Computed values

TiBaO3 (P21/m) was studied in r²SCAN, where its calculated change in the smallest direct energy gap per unit volumetric strain equals 0.24 eV and its bulk modulus (K) equals 54.3 GPa. When TiBaO3 (P4mm) is measured, the bulk modulus is 174 GPa.

Within r2SCAN+rVV10, C22H28Cd2Cl2N4O6 (P-1) is found to have a calculated change in the smallest direct energy gap per unit volumetric strain of 1.27 eV and a bulk modulus (K) of 11.9 GPa.

Within r²SCAN, ThCN (C2/m) is found to have a calculated change in the smallest direct energy gap per unit volumetric strain of 12.4 eV and a bulk modulus (K) of 94.2 GPa.

Within r2SCAN+U, FeRuO4 (I41md) is found to have a calculated change in the smallest direct energy gap per unit volumetric strain of 1.02 eV, a relative change in magnetic moment per unit volumetric strain, (dM/M)/(dV/V) of 0.55 and a bulk modulus (K) of 212 GPa.

Within r2SCAN+rVV10, AlSeBr7 (Pc) is found to have a calculated change in the smallest direct energy gap per unit volumetric strain of -0.18 eV and a bulk modulus (K) of 11.3 GPa.

CoBa2Si2O7 (C2/c) was studied in r2SCAN+U, where its calculated change in the smallest direct energy gap per unit volumetric strain equals -0.33 eV, its relative change in magnetic moment per unit volumetric strain, (dM/M)/(dV/V) equals 0.01 and its bulk modulus (K) equals 81.3 GPa.

Within r²SCAN, TaBi2YO7 (Imma) is found to have a calculated change in the smallest direct energy gap per unit volumetric strain of -1.18 eV and a bulk modulus (K) of 149 GPa.

Within r2SCAN+rVV10, SrSb2O4 (C2/m) is found to have a calculated change in the smallest direct energy gap per unit volumetric strain of -0.09 eV and a bulk modulus (K) of 18.8 GPa.

RuInSr2O6 (C2/m) was studied in r²SCAN, where its calculated change in the smallest direct energy gap per unit volumetric strain equals -1.05 eV, its relative change in magnetic moment per unit volumetric strain, (dM/M)/(dV/V) equals 0.10 and its bulk modulus (K) equals 159 GPa.

W2FeLiO8 (C2/c) was studied in r2SCAN+U, where its calculated change in the smallest direct energy gap per unit volumetric strain equals -0.77 eV, its relative change in magnetic moment per unit volumetric strain, (dM/M)/(dV/V) equals 0.04 and its bulk modulus (K) equals 118 GPa.

Within r²SCAN, Sc2SrSi3O10 (P21/m) is found to have a calculated change in the smallest direct energy gap per unit volumetric strain of -3.38 eV and a bulk modulus (K) of 116 GPa.

Within r2SCAN+U, SrMgVP2O8 (P-1) is found to have a calculated change in the smallest direct energy gap per unit volumetric strain of -1.46 eV, a relative change in magnetic moment per unit volumetric strain, (dM/M)/(dV/V) of 0.08 and a bulk modulus (K) of 74.1 GPa.

Within r²SCAN, Cu2Ba2O3 (C2/m) is found to have a calculated change in the smallest direct energy gap per unit volumetric strain of -3.04 eV and a bulk modulus (K) of 48.6 GPa.

Within r²SCAN, Ga2MnSe2S2 (C2) is found to have a calculated change in the smallest direct energy gap per unit volumetric strain of -2.53 eV, a relative change in magnetic moment per unit volumetric strain, (dM/M)/(dV/V) of 0.05 and a bulk modulus (K) of 41.8 GPa.

Within r2SCAN+rVV10, C14H10Cl4 (P21) is found to have a calculated change in the smallest direct energy gap per unit volumetric strain of 0.87 eV and a bulk modulus (K) of 10.3 GPa.

Within r²SCAN, Nb2BaO6 (C2221) is found to have a calculated change in the smallest direct energy gap per unit volumetric strain of 0.65 eV and a bulk modulus (K) of 94.0 GPa.

Within r2SCAN+rVV10, DySI (Pmmn) (remark: 4f levels left out) is found to have a calculated change in the smallest direct energy gap per unit volumetric strain of 2.62 eV and a bulk modulus (K) of 15.3 GPa.

Within r²SCAN, AgRhO2 (P63/mmc) is found to have a calculated change in the smallest direct energy gap per unit volumetric strain of -0.77 eV and a bulk modulus (K) of 160 GPa.

Within r²SCAN, Sc2Zn2O5 (R3m) is found to have a calculated change in the smallest direct energy gap per unit volumetric strain of -3.05 eV and a bulk modulus (K) of 160 GPa.

Within r²SCAN, CaGd2O4 (Pnma) is found to have a calculated change in the smallest direct energy gap per unit volumetric strain of 2.95 eV, a relative change in magnetic moment per unit volumetric strain, (dM/M)/(dV/V) of 0.00 and a bulk modulus (K) of 88.8 GPa.

open-framework Si (Si24) (Cmcm) was studied in r²SCAN, where its calculated change in the smallest direct energy gap per unit volumetric strain equals 0.53 eV and its bulk modulus (K) equals 91.3 GPa. When Si (Cmcm) is measured, the bulk modulus is 91 GPa (powder, synchrotron X-ray diffraction in a diamond anvil cell).

Within r2SCAN+rVV10, InPS4 (C2/m) is found to have a calculated change in the smallest direct energy gap per unit volumetric strain of -2.10 eV and a bulk modulus (K) of 22.6 GPa.

1T-PtS2 was studied in r2SCAN+rVV10, where its calculated change in the smallest direct energy gap per unit volumetric strain equals 3.38 eV and its bulk modulus (K) equals 23.7 GPa.

Within r2SCAN+U, NiZnP2O7 (P-1) is found to have a calculated change in the smallest direct energy gap per unit volumetric strain of -4.90 eV, a relative change in magnetic moment per unit volumetric strain, (dM/M)/(dV/V) of -0.02 and a bulk modulus (K) of 78.7 GPa.

Within r2SCAN+rVV10, BiYSe3 (P21/m) is found to have a calculated change in the smallest direct energy gap per unit volumetric strain of -0.52 eV and a bulk modulus (K) of 32.6 GPa.

Within r2SCAN+rVV10, NbGaO4 (I-4) is found to have a calculated change in the smallest direct energy gap per unit volumetric strain of -0.42 eV and a bulk modulus (K) of 5.7 GPa.

Within r2SCAN+U, Ni2CuF6 (C2/m) is found to have a calculated change in the smallest direct energy gap per unit volumetric strain of -0.86 eV, a relative change in magnetic moment per unit volumetric strain, (dM/M)/(dV/V) of 0.02 and a bulk modulus (K) of 70.0 GPa.

Within r2SCAN+U+rVV10, InMnBr3 (Pnma) is found to have a calculated change in the smallest direct energy gap per unit volumetric strain of 2.26 eV, a relative change in magnetic moment per unit volumetric strain, (dM/M)/(dV/V) of 0.02 and a bulk modulus (K) of 21.9 GPa.

Within r2SCAN+U, Fe3As2O16 (P1) is found to have a calculated change in the smallest direct energy gap per unit volumetric strain of 1.06 eV, a relative change in magnetic moment per unit volumetric strain, (dM/M)/(dV/V) of 0.10 and a bulk modulus (K) of 38.0 GPa.

stannite CdCu2SiTe4 (I-42m) was studied in r2SCAN+rVV10, where its calculated change in the smallest direct energy gap per unit volumetric strain equals -3.29 eV and its bulk modulus (K) equals 56.8 GPa.

HfLa2O5 (Pnma) was studied in r²SCAN, where its calculated change in the smallest direct energy gap per unit volumetric strain equals 0.31 eV and its bulk modulus (K) equals 144 GPa.

Within r²SCAN, ZnSc2GeO6 (R3) is found to have a calculated change in the smallest direct energy gap per unit volumetric strain of -7.62 eV and a bulk modulus (K) of 143 GPa.